CsAgPo (space group No. 129) (+2% biaxial strain in the (001) plane) was studied in DFT-LDA (remark: without LO-TO splitting), where its highest Γ-point phonon frequency equals 95 1/cm.
Ta3In3Al2 (space group No. 189) was studied in HSE, where its lowest ω_opt(Γ) (< 0 if imaginary) equals 60.34 1/cm.
Within MACE-MPA-0 (machine-learned potential), Ta5W3N8 (space group No. 12) (remark: doubtful) is found to have an excess enthalpy over a mechanical mixture of P63mc WN and P63mc TaN of -2.806 meV per atom.
TaNbP2 (space group No. 25) (+0.75% biaxial strain in the (010) plane) was studied in GGA-PBEsol (remark: without LO-TO splitting), where its highest Γ-point phonon frequency equals 398 1/cm.
Within r²SCAN, α-Ga2O3 (space group No. 167) (-1.2% biaxial strain in the (10-10) plane) is found to have a mean atomic volume of 9.5 Å3/atom. Experimentally, unstrained Ga2O3 (C2/m) has a volume of 10.44 Å³/atom (273 K, diffraction).
Within HSEsol, TaCu3Zn2 (space group No. 123) is found to have a calculated energy band gap of 0.00 eV.
AlB4N5 (space group I-4m2) (-2.25% biaxial strain in the (001) plane, other dimensions held) was studied in r²SCAN, where its avg. NN distance rNN equals 1.588 Å, its d_min(Al–first shell) equals 1.790 Å and its first-shell Al bond distance (max.) equals 1.790 Å.
L12 MnNi3 (space group Pm-3m) (+1.6% biaxial strain in the (001) plane, other dimensions held) was studied in GGA-PBEsol, where its DOS near EF (about ±0.2 eV) equals 1.105 states/eV per atom, its mean carrier speed at the Fermi energy equals 2.450 10⁵ m/s, its degree of spin polarisation around EF equals 10.48 %, its maximum local spin moment equals 3.147 μB, its ΔE vs. the undeformed cell equals 7.221 meV per atom and its average in-plane normal stress (+ tensile, − compressive) equals 6.546 GPa. When unstrained MnNi3 (Pm-3m) is measured, the ordered moment is 3.18 μB (powder, for Mn, ordered, W = 0.905, neutron diffraction).